Computed values

## Fe-Pt-Ni compound Fe2PtNi5 in P4/mmm, uniaxial strain ε = -0.5% along [001]
GGA-PBEsol results
V/N: 11.3 A^3/atom

## lithium lanthanum titanium oxide Li2La2Ti3O10 in I4/mmm, P = 4 GPa
GGA-PBEsol results
V/N: 11.0 A^3/atom

## magnesium nickel iron oxide MgNiFe4O8 in R3m, -1.6% (0001) biaxial strain
GGA-PBEsol results
remark: not the ground state; doubtful: the cells may be in different spin or electronic states, so their differences needn't come from the stated change
V/N: 9.4 A^3/atom

## LaMnPS in P4/nmm
MACE-MPA-0 (machine-learned potential) results
remark: doubtful: it relaxed to a cell whose proportions differ from the given one's by over 8%
V/N: 18.5 A^3/atom

## CsSbSe2 in P2/c
PET-MAD-S 1.6 (machine-learned potential) results
V/N: 40.0 A^3/atom
measured: CsSbSe2 (P21/c): volume = 35.65 Å³/atom (diffraction)

## β-Na3SbS4, uniaxial strain ε = -1% along [111]
GGA-PBEsol results
V/N: 22.4 A^3/atom
measured: unstrained Na3SbS4 (P-421c): volume = 23.39 Å³/atom (diffraction)

## platinum nickel germanide PtNiGe2 in Pmc2_1, uniaxial strain ε = -1% along [001]
GGA-PBEsol results
V/N: 14.6 A^3/atom

## ordered In0.75Ga0.25P in Pmm2, +3% (001) biaxial strain
PET-MAD-S 1.6 (machine-learned potential) results
V/N: 24.9 A^3/atom